{"compound": "Pt3Al", "space_group": "Pm-3m", "system": "on the lattice of Pt3In", "method": "GGA-PBEsol", "average DOS within approximately ±0.2 eV of the Fermi level [states/eV per atom]": 0.761, "average band velocity magnitude at EF [10⁵ m/s]": 3.586, "polycrystalline shear modulus in the Voigt-Reuss-Hill approximation [GPa]": 69.34, "E_VRH [GPa]": 180.8, "elastic constant C11 [GPa]": 228.1, "elastic constant C12 [GPa]": 115.9}
{"compound": "rhombohedral ZnCuGe₂O₆", "space_group": "R3", "system": "with the lattice vectors of CuZnSn₂O₆", "method": "PBE+U", "remark": "doubtful", "average DOS within approximately ±0.2 eV of the Fermi level [states/eV per atom]": 0.426, "largest on-site spin moment [Bohr magnetons]": 0.594}
{"compound": "monoclinic NbTa₂CN₂", "space_group": "Pm", "system": "+0.75% axial strain in the [010] direction", "method": "GGA-PBEsol", "average DOS within approximately ±0.2 eV of the Fermi level [states/eV per atom]": 0.221}
{"compound": "orthorhombic Pt₃GeSi", "space_group": "Cmcm", "system": "under biaxial strain of -1% in the (001) plane", "method": "GGA-PBE", "remark": "doubtful", "average DOS within approximately ±0.2 eV of the Fermi level [states/eV per atom]": 0.342, "E_strained − E_unstrained [meV/atom]": 1.695}
{"compound": "fct PtCo", "method": "RPBE", "average DOS within approximately ±0.2 eV of the Fermi level [states/eV per atom]": 1.144, "average band velocity magnitude at EF [10⁵ m/s]": 3.688, "degree of spin polarisation around EF [%]": -67.03, "largest on-site spin moment [Bohr magnetons]": 1.917, "experiment": "ordered moment 1.7 μB (for Co, on a powder)"}
{"compound": "cubic nickel disilicide (NiSi₂)", "space_group": "Fm-3m", "method": "GGA-PBE", "average DOS within approximately ±0.2 eV of the Fermi level [states/eV per atom]": 0.298, "average band velocity magnitude at EF [10⁵ m/s]": 6.977, "polycrystalline shear modulus in the Voigt-Reuss-Hill approximation [GPa]": 47.20, "E_VRH [GPa]": 127.2, "elastic constant C11 [GPa]": 176.8, "elastic constant C12 [GPa]": 119.6}
{"compound": "cubic SnCoCuAg", "space_group": "F-43m", "system": "under 5 GPa pressure", "method": "GGA-PBE", "average DOS within approximately ±0.2 eV of the Fermi level [states/eV per atom]": 0.663, "average band velocity magnitude at EF [10⁵ m/s]": 4.755, "degree of spin polarisation around EF [%]": -28.02}
{"compound": "HfMoN2", "space_group": "P-6m2", "method": "r²SCAN", "average DOS within approximately ±0.2 eV of the Fermi level [states/eV per atom]": 0.394, "average band velocity magnitude at EF [10⁵ m/s]": 4.520}